Simulation summary

## Y2MoO6 (C2/c), (221) surface
r2SCAN results
surface energy: 0.93 J/m²

## TiGeTe6 (C2/m)
r²SCAN+rVV10 results
magnetic moment per atom: 0.00 μ_B/atom

## SbTe2 (P-3m1)
optB86b-vdW results
energy per unit area required to peel a layer from the bulk: 27.5 meV/Å^2

## Al2BeS4 (I-42m)
r²SCAN+rVV10 results
density ρ: 2.39 g/cm³
energy relative to the most stable decomposition products: -2 meV atom⁻¹
cohesive energy: 4.63 eV per atom

## BiAg2O3 (Pnn2), (112)-oriented surface
r2SCAN results
remark: may be polar
surface energy: 0.66 J/m²

## Nb3W (Fm-3m), (211) surface
r2SCAN results
surface energy: 2.84 J/m²

## AgBSe2 (C2)
HSE06 results
calculated band gap: 2.47 eV

## perovskite dysprosium orthogallate
r2SCAN results
formation enthalpy: -3.01 eV per atom

## Mo6ScNa9O24 (R-3)
r2SCAN results
density ρ: 3.27 g/cm³
energy relative to the most stable decomposition products: 15 meV atom⁻¹
cohesive energy: 5.21 eV per atom

## Y4AsS3 (I4/mmm), (100)-oriented surface
r2SCAN results
surface energy: 0.70 J/m²

## ZnFe4 (R-3m), (01-15)-oriented surface
r2SCAN results
WF: 4.71 eV

## AlSiTe3 (P-31m), temperature: 300
Boltzmann equation in PET-MAD, on a structure that the potential relaxed and DFT didn't results
directionally averaged lattice contribution to the thermal conductivity at 300 K (MLFF + BTE): 4.49 W/(m·K)
largest eigenvalue of the κl tensor at 300 K (MLIP + BTE): 6.29 W/(m·K)
lowest directional lattice thermal conductivity at 300 K from the Boltzmann transport equation with a machine-learning interatomic potential: 0.87 W/(m·K)
ratio of κL along the most conductive direction to that along the least conductive at 300 K (Boltzmann transport, ML interatomic potential): 7.22
average lattice thermal conductivity without isotope scattering at 300 K from the Boltzmann transport equation with a machine-learned interatomic potential: 4.61 W/(m·K)
average phonon linewidth-to-frequency ratio at 300 K from the Boltzmann transport equation with a machine-learned interatomic potential: 2.06 %

## Mg2TeS (I-42d)
r²SCAN+rVV10 results
highest principal lattice thermal conductivity (LTC) at 300 K from an r2SCAN phonon BTE calculation: 8.57 W/(m·K)

## BaLaGaO4 (P212121)
HSE06 results
volume: 15.3 Å^3/atom
experiment: volume = 15.42 Å³/atom (diffraction)

## Ta2O3(TeO3)2 (P21/c)
HSE06 results
calculated Eg (direct): 4.77 eV

## ErSi (erbium monosilicide) (Cmcm), (010)-oriented surface
r²SCAN+rVV10 results
WF: 2.55 eV